When PdRhSc₂ (space group P4/mmm) is calculated with WC, the density of states within about 0.2 eV of the Fermi level is 0.575 states/eV per atom and the mean Fermi velocity is 5.186 10⁵ m/s. When AlFe (space group Imma) (+2% equibiaxial strain in (001)) is calculated with PBEsol, the net moment is 0.89 μB/atom. We ran PBEsol on GeO₄Zn₂ (space group I4̄2m) (using the Zn₂SiO₄ cell parameters) and found that its calculated band gap is 2.13 eV. In experiments on unstrained GeO4Zn2 (R-3), the band gap is 4.68 eV. When chalcopyrite MgN₂Si (space group I4̄2d) is calculated with PBEsol, the volume is 10.6 Å³/atom. When Cs2Rb2BeAs2 (space group R-3m) is calculated with HSE06, the elastic Debye temperature is 120.5 K. We ran PBEsol on Ge₂O₆ScTa (space group Amm2) and found that its bulk modulus is 110 GPa. We ran r²SCAN on YInF6 (space group Fm-3m) and found that its mean electron mass is 0.66 m_e. We ran optB88-vdW on GeSe (space group Pmn2₁) (remark: without LO-TO splitting) and found that its top optical phonon is 156 cm-1. When GeSe (gamma, hexagonal layered, P63mc) is measured, the highest zone-centre phonon is 269 cm⁻¹ (Raman spectroscopy). We ran PBEsol on Ca₂S₄SeZn₃ (space group I4̄m2) and found that its energy of formation is -1.16 eV/atom. We ran WC on ThCr2Si2-type Co₂Si₂Sr (space group I4/mmm) (remark: doubtful: it includes the strain energy of another functional's geometry) and found that its energy of formation is -0.56 eV/atom. We ran GFN1-xTB (tight binding) on MoS₅Se₃W₃ (space group P3m1) (remark: doubtful: it relaxed to a cell whose proportions differ from the given one's by over 8%) and found that its calculated band gap is 0.94 eV. When AgGaSe2 (space group P-4m2) (+2.4% uniaxial strain along [110]) is calculated with HSE06, the calculated smallest direct gap is 0.877 eV. Experimentally, unstrained AgGaSe2 (I-42d) has a band gap of 1.7 eV (optical absorption edge).